Ag3SiTe3 in P-3
functional: r2SCAN+rVV10
modulus of elasticity in shear: 13 GPa
tensile modulus: 34 GPa

BPH in Cm, monoclinic
functional: HSEsol
calculated Eg^dir: 2.89 eV
D_calc: 2.13 g/cm3
formation energy with respect to competing phases: 49 meV per atom

TaIr5Zn2 in I4/mmm
functional: PBEsol
modulus of elasticity in shear: 144 GPa
tensile modulus: 369 GPa

Sc2S3 in P21/m, monoclinic
functional: r2SCAN+rVV10
net spin moment: 0.0 μB/atom

V9N4(11-23) surface in R-3m, rhombohedral
functional: r2SCAN
γ_surf: 2.8 J/m²

MgLiSb in P42/mmc, tetragonal
functional: r2SCAN+rVV10
D_calc: 3.52 g/cm3
formation energy with respect to competing phases: 17 meV per atom
energy of cohesion: 2.74 eV/atom

Al2Ni4FeTi(112) surface in P4/mmm, tetragonal
functional: r2SCAN
γ_surf: 1.9 J/m²

Ga4SnSe7 in Pc
functional: r2SCAN+rVV10
V/N: 26 Å³ per atom
expt.: volume = 26.25 Å³/atom (293 K, diffraction)

Sr2LaAlO5 in C2
functional: r2SCAN0
V/N: 14 Å³ per atom

InMn3C in Pm-3m, cubic
functional: r2SCAN
remark: the magnetic order is undecided
net spin moment: 0.0 μB/atom

RuNdGe in P4/nmm, tetragonal
functional: r2SCAN
modulus of elasticity in shear: 45 GPa
tensile modulus: 114 GPa

RaAg2SiSe4 in I222
functional: DD-RSH-CAM with spin-orbit coupling
calculated electronic band gap: 1.8 eV

Tl2Sn2Te3 in R-3m
functional: r2SCAN+rVV10
V/N: 33 Å³ per atom

Zn2Ir4CoSiB2 in P4/mbm, tetragonal
functional: r2SCAN
remark: the magnetic order is undecided
net spin moment: 0.0 μB/atom

Cd3Te2F2 in P42/nmc, tetragonal
functional: G0W0 with spin-orbit coupling
calculated electronic band gap: 1.1 eV

Ni2Cu2Zn3Ge in P4/mmm, (110) surface
functional: r2SCAN
remark: on (110), next to Cu and Ni
energy of the H2 dissociation transition state with the r2SCAN functional: 0.08 eV
energy of dissociatively adsorbed H2 with adjacent fragments, using the r²SCAN functional: -0.25 eV